With r2SCAN, we obtain for 2H-Si0.5Ge0.5 (remark: without LO-TO splitting) a top zone-centre optical mode of 413 1/cm. As measured, Si0.5Ge0.5 (diamond-type random alloy, Fd-3m) has a highest zone-centre phonon of 490 cm⁻¹ (film, 300 K, Raman scattering).

Calculations on BiAsSeTe2 [R3m, no. 160] with PET-OMat-S+D3(BJ) (machine-learned potential) (remark: without LO-TO splitting) yield a top zone-centre optical mode of 207 1/cm.

Calculations on tausonite (strontium titanium trioxide) (uniaxial ε_[110] = +2%, ε⊥ = 0) with PET-MAD-S 1.6 (machine-learned potential) (remark: without LO-TO splitting) yield a top zone-centre optical mode of 510 1/cm. Experimentally, unstrained SrTiO3 (cubic perovskite, Pm-3m) has a highest zone-centre phonon of 544 cm⁻¹ (single crystal, 300 K, infrared ellipsometry).

With PET-OMat-S (machine-learned potential), we obtain for Ta6VSiC4 [P-6m2, no. 187] (remark: without LO-TO splitting) a top zone-centre optical mode of 643 1/cm.

Calculations on ordered In0.5Al0.5N [Pmc21, no. 26] ((001) in-plane biaxial strain of +0.8%) with PET-OMat-S (machine-learned potential) (remark: without LO-TO splitting) yield a top zone-centre optical mode of 686 1/cm.

With CHGNet 0.3.0 (machine-learned potential), we obtain for ZrBeSi [P63/mmc] (remark: without LO-TO splitting) a top zone-centre optical mode of 479 1/cm.

Calculations on Ag3Cu2In [P-6m2, no. 187] with PW91 (remark: without LO-TO splitting) yield a top zone-centre optical mode of 208 1/cm.

With PBEsol, we obtain for calcite-type scandium orthoborate (at the lattice parameters of InBO3) (remark: without LO-TO splitting) a top zone-centre optical mode of 1172 1/cm.

With MACE-MPA-0 (machine-learned potential), we obtain for SrAl2TiO6 [P4/mmm, no. 123] (remark: without LO-TO splitting) a top zone-centre optical mode of 875 1/cm.

With PBE, we obtain for ordered Sc0.5Ga0.5N [P3m1, no. 156] (remark: without LO-TO splitting) a top zone-centre optical mode of 601 1/cm.

Calculations on ordered Si0.125Ge0.875 [P-43m, no. 215] ((110) in-plane biaxial strain of +1%) with PBEsol (remark: without LO-TO splitting) yield a top zone-centre optical mode of 376 1/cm.

With LDA, we obtain for lead monosulfide [P63mc, no. 186] (remark: without LO-TO splitting) a top zone-centre optical mode of 246 1/cm. In experiments on PbS (Fm-3m), the highest zone-centre phonon is 65 cm⁻¹ (at 300 K).

With GFN1-xTB (tight binding), we obtain for ordered AlP0.5As0.5 [P-4m2, no. 115] (remark: without LO-TO splitting) a top zone-centre optical mode of 407 1/cm.

With rigid-ion Morse (force field), we obtain for ordered Mg0.75Zn0.25O [Pm-3m, no. 221] (+3.6% shear, axes [001] and [110]) (remark: without LO-TO splitting) a top zone-centre optical mode of 657 1/cm.

With r2SCAN, we obtain for epsilon-titanium(II) hydride [I4/mmm, no. 139] ((001) in-plane biaxial strain of +0.8%) (remark: without LO-TO splitting) a top zone-centre optical mode of 1407 1/cm.

Calculations on Ba3HfTi2O9 [P-3m1, no. 164] with MACE-MPA-0 (machine-learned potential) (remark: without LO-TO splitting) yield a top zone-centre optical mode of 745 1/cm.